## cubic MgPd2Sn (Fm-3m)
r2SCAN results
average volume per atom: 17 A^3/atom

## rhombohedral LiCa2AgBr6 (R3)
r2SCAN results
average volume per atom: 29 A^3/atom

## rhombohedral IrGe (R-3m)
PBEsol results
average volume per atom: 17 A^3/atom
experimental value: IrGe (Pnma): volume 15.37 Å³/atom (diffraction)

## In3Au4Sn (Im-3m)
PBEsol results
average volume per atom: 20 A^3/atom

## Ru2PtAl3 (Cmmm), at 4.5 GPa
MS-B86bl results
average volume per atom: 13 A^3/atom

## AuBiO4 (I-4)
HSE06 results
average volume per atom: 16 A^3/atom

## orthorhombic LaScPt2 (Amm2)
PET-MAD-S 1.6 (machine-learned potential) results
average volume per atom: 22 A^3/atom

## YGe3 (Cmcm), -2% uniaxial strain along [010]
PBEsol results
average volume per atom: 20 A^3/atom

## cubic V3CuN (Pm-3m)
LAK results
average volume per atom: 12 A^3/atom

## rhombohedral Cs5CuAs2 (R-3m)
LDA results
average volume per atom: 35 A^3/atom

## orthorhombic Zr3GeO8 (Pmmm)
PBEsol results
average volume per atom: 12 A^3/atom
experimental value: Zr3GeO8 (I-42m): volume 10.91 Å³/atom (diffraction)

## monoclinic Ru3Zn2Si (P2/m)
HSE06 results
average volume per atom: 13 A^3/atom

## LaSnSiSb (Pmmm)
PBEsol results
average volume per atom: 24 A^3/atom

## monoclinic Mg2CdC3N6 (C2/m)
LDA results
average volume per atom: 11 A^3/atom

## KAg2PS4 (I-42m)
PBEsol results
average volume per atom: 22 A^3/atom
experimental value: volume 22.56 Å³/atom (diffraction)

## hexagonal LaCu2Ga3 (P6/mmm), +0.8% equibiaxial strain in (10-10)
r²SCAN+SOC results
average volume per atom: 17 A^3/atom